Computed values

* HfNbCr$_4$ in F-43m, no. 216: r2SCAN meta-GGA lattice parameter a 6.982 Å
* TaW$_7$ in P-4m2, no. 115, neutral tungsten vacancy (site 1 of 3), 32-atom cell: SOGGA11 mean density of states in a window of roughly ±0.4 eV centred on E$_F$ 0.640 states/eV per atom
* cubic potassium copper trifluoride, copper-site lithium, 1 in 7: HSE06 hybrid DFT mean density of states in a window of roughly ±0.4 eV centred on E$_F$ 0.205 states/eV per atom
* α-UO3 in P-3m1, neutral He interstitial, 36-atom cell: DD-r2SCANH computed width of the largest electronic gap close to E$_F$ 2.889 eV, computed HOMO-LUMO gap 2.889 eV; vs measured: UO3 (P-3m1): band gap 2.26 eV (film, UV-vis spectroscopy)
* In$_3$Ga$_3$As$_5$Sb in Pmm2, no. 25, antimony-site phosphorus, 1 in 4: optPBE-vdW (remark: doubtful: it includes the strain energy of another functional's geometry) substitutional energy -0.46 eV
* BaAu$_2$Ga$_2$ in P4/nmm, no. 129, neutral barium vacancy, 40-atom cell: r2SCAN+SOC mean density of states in a window of roughly ±0.4 eV centred on E$_F$ 0.500 states/eV per atom
* NbMoCoAl$_9$ in P312, no. 149, aluminum-site silver (site 3 of 4), 1 in 27: DFT-LDA mean density of states in a window of roughly ±0.4 eV centred on E$_F$ 0.700 states/eV per atom
* CrTi2Te4 in C2/m, (110) surface, 3.6 Å film: DFT (PBEsol) work function Φ 4.62 eV
* RuRhPt2Al4 in P4mm: r2SCAN meta-GGA mean density of states in a window of roughly ±0.4 eV centred on E$_F$ 0.263 states/eV per atom
* TiAg$_3$Zn$_{12}$ in P4/mmm, no. 123, silver-site gold (site 1 of 2), 1 in 6: r2SCAN meta-GGA substitutional energy -0.47 eV
* (101) CaNi$_4$Si$_2$ surface in I4/mcm, no. 140, 12.7 Å film: MGGAC work function Φ 3.78 eV
* ordered Cd$_{0.5}$Zn$_{0.5}$Te in R3m, no. 160, zinc-site aluminum, under -3% of biaxial strain in the (0001) plane ({111} on the underlying cubic axes), 1 in 7: vdW-DF-C09 computed width of the largest electronic gap close to E$_F$ 0.634 eV, computed HOMO-LUMO gap 0.000 eV
* ZnIr$_2$Pd$_5$ in Imma, no. 74: r2SCAN meta-GGA cell volume per atom 14.6 A^3/atom
* Ir$_6$NiGa$_5$, (001) film, about 13 Å thick ({110} on the underlying cubic axes), with Al for the outermost Ga: HSE06 hybrid DFT mean density of states in a window of roughly ±0.2 eV centred on E$_F$ 0.231 states/eV per atom, spin polarization near the Fermi level 6.46 %, largest atomic spin magnetic moment 1.291 μB
* (100) MgLaZn$_2$In surface in I-4m2, no. 119, 6.6 Å film: r2SCAN+D4+SOC (remark: doubtful) mean density of states in a window of roughly ±0.2 eV centred on E$_F$ 0.760 states/eV per atom
* InAl3P4 in P-4m2, Sn substituting for In, 1 in 4: PBE0 computed HOMO-LUMO gap 0.000 eV
* La$_3$Rh$_{18}$Ga$_2$Si$_{10}$ in C2, no. 5, close pair: HSE06 hybrid DFT (remark: doubtful: it includes the strain energy of another functional's geometry) binding energy E$_b$ of the defect pair (negative for attraction) 0.004 eV
* (11-20) Ti$_2$CoAl surface in R3m, no. 160, 4.3 Å film: MACE-MPA-0 (machine-learned potential) γ$_{surf}$ 1.64 J m-2
* ScAuAg, (100) film, about 9 Å thick: HSE06 hybrid DFT mean density of states in a window of roughly ±0.2 eV centred on E$_F$ 0.415 states/eV per atom
* BaMo$_2$F$_8$ in Immm, no. 71: r2SCAN meta-GGA (remark: not the ground state) computed width of the largest electronic gap close to E$_F$ 2.038 eV, computed HOMO-LUMO gap 2.038 eV
* Sn3Ge4 in C2/m, (001) surface, 12.8 Å film, hydrogen-capped: HISS computed band gap 1.16 eV
* (100) CaAuBi$_2$ surface in P4/nmm, no. 129, 11.7 Å film: DFT-LDA (remark: doubtful: it includes the strain energy of another functional's geometry) γ$_{surf}$ 0.68 J m-2
* Y8IrZn2 in C2/m: vdW-DF3-opt1 mean density of states in a window of roughly ±0.4 eV centred on E$_F$ 0.925 states/eV per atom
* Ba$_2$Au$_3$Zn$_4$Sn in C222, no. 21: r2SCAN meta-GGA mean density of states in a window of roughly ±0.4 eV centred on E$_F$ 0.471 states/eV per atom